According to r2SCAN, corrected for spin-orbit coupling, TiAl3-type TaPd$_{3}$ has a ΔH$_{f}$ of -0.48 eV/atom. When it is measured, the formation enthalpy is -144.4 kJ/mol (direct synthesis calorimetry at 1473 K). At the r2SCANh level, In1 Na1 Te2 (space group I4/mcm, No. 140) shows a ΔH$_{f}$ of -0.78 eV/atom. At the vdW-DF-cx level, Na3MoO4Cl (space group P4/nmm) shows a ΔH$_{f}$ of -2.09 eV/atom. According to r2SCAN0, AsI3 (space group R-3) has a ΔH$_{f}$ of -0.22 eV/atom. When AsI3 (R-3) is measured, the formation enthalpy is -13.6 kcal/mol (298 K). At the PET-OMat (a learned potential that was trained on PBE), at its own relaxed structure and not DFT's level, Th7Rh3 (space group P63mc) shows a ΔH$_{f}$ of -0.55 eV/atom. In experiments on it, the formation enthalpy is -757.3 kJ/mol (hexagonal, 298 K). According to r2SCAN+D4, Eu1 K2 Se5 Si1 (space group P2$_{1}$/c, No. 14) has a ΔH$_{f}$ of -1.27 eV/atom. According to r2SCAN+rVV10, corrected for spin-orbit coupling, MnP-type PtGe (space group Pnma, No. 62) has a ΔH$_{f}$ of -0.44 eV/atom. In the lab, it shows a formation enthalpy of -90.79 kJ/mol (direct synthesis calorimetry). According to MACE-MPA-0 (a learned potential that was trained on PBE), at its own relaxed structure and not DFT's, NaCl-type ThS has a ΔH$_{f}$ of -1.85 eV/atom. As measured, ThS (Fm-3m) has a formation enthalpy of -94.5 kcal/mol, or -2.05 eV/atom (single crystal, 298 K).